First-principles data

YOsO4 (P2/c)
functional: r2SCAN meta-GGA
mass per unit volume: 7.70 g/cm^3
formation energy with respect to competing phases: -2 meV/atom
atomisation energy per atom: 6.21 eV/atom

WS4 (#8), non-spin-polarized
functional: r2SCAN+rVV10
E_f: -0.50 eV/atom

Ti2Fe2GeSi (#26)
functional: r2SCAN meta-GGA
E_f: -0.58 eV/atom

Li2UN2 (#164)
functional: r2SCAN meta-GGA
largest atom-resolved magnetic moment: 1.62 μ_B
magnetisation μ_0M: 0.00 T
absolute DOS spin polarization at E_F: 0.0 %
E(lowest non-FM order) − E(FM): -18 meV per magnetic atom

Fe3TiO6 (P-1), transition: Néel
functional: PBE+U linear response
θ_CW (linear response): -582 K
spin-wave bandwidth (linear response): 61 meV
magnon velocity v_m calculated by the linear-response method: 16.5 km s⁻¹

vanadium(III) oxyfluoride (#29)
functional: r2SCAN+rVV10
E_f: -2.98 eV/atom

BaP2N4 (#182)
functional: HSE06 hybrid DFT
calculated VBM–CBM gap: 4.22 eV

mercury tungstate (#15)
functional: r2SCAN meta-GGA
cell volume per atom: 13.7 Å³/atom
lab value: volume 13.47 Å³/atom (295 K, diffraction)

NaMnC4Sb (Cmcm)
functional: r2SCAN+rVV10
E_f: -0.15 eV/atom

ZnInGaS4 (#186)
functional: HSE06 hybrid DFT
calculated VBM–CBM gap: 0.77 eV

RbCuO (#139)
functional: HSE06 hybrid DFT
calculated VBM–CBM gap: 2.78 eV

dicobalt phosphide (#129)
functional: r2SCAN meta-GGA
calculated VBM–CBM gap: 0.00 eV

NdSbTe (#129)
functional: DFT (PBEsol)
mass per unit volume: 7.56 g/cm^3
D(E_F): 0.22 per eV per atom

LaCo2PtAl5 (#107)
functional: r2SCAN meta-GGA
K_0: 121 GPa

GdScBi (#139)
functional: DFT (PBE)
net magnetic moment μ: 2.79 μB/atom

stannous sulfate (#5)
functional: DFT (PBE)
E_f: -1.36 eV/atom
lab value: SnSO4 (Pnma): formation enthalpy -887 kJ/mol (298.15 K)

LiCoGe2O6 (C2/c)
functional: r2SCAN+U
E_f: -1.77 eV/atom

CoTi3S6 (R-3)
functional: r2SCAN meta-GGA
remark: the magnetic order is undecided
net magnetic moment μ: 0.00 μB/atom
lab value: CoTi3S6 (phase not stated): saturation moment per atom 0.05 μB (saturation moment, per intercalated metal atom)

TiNiB (#62)
functional: the learned potential PET-OMATPES, at its own relaxed structure and not DFT's
equilibrium volume predicted by a machine-learned interatomic potential: 10.34 Å³/atom
MLIP formation energy (MLIP-relaxed structures): -0.694 eV/atom
energy relative to competing phases from a machine-learning potential at its own optimized geometries: 85 meV/atom

Be7BP3 (Amm2)
functional: r2SCAN+rVV10
net magnetic moment μ: 0.00 μB/atom

Si5N2S3Cl10 (#1)
functional: r2SCAN+D4
E_f: -1.21 eV/atom

MgZnBe2Se4 (#6)
functional: r2SCANh
calculated VBM–CBM gap: 3.63 eV

K2Mn2O3 (#134)
functional: DFT (PBE)
E_f: -1.29 eV/atom

Ti5Nb2In2B10 (#187), non-spin-polarized
functional: DFT (PBE)
calculated VBM–CBM gap: 0.00 eV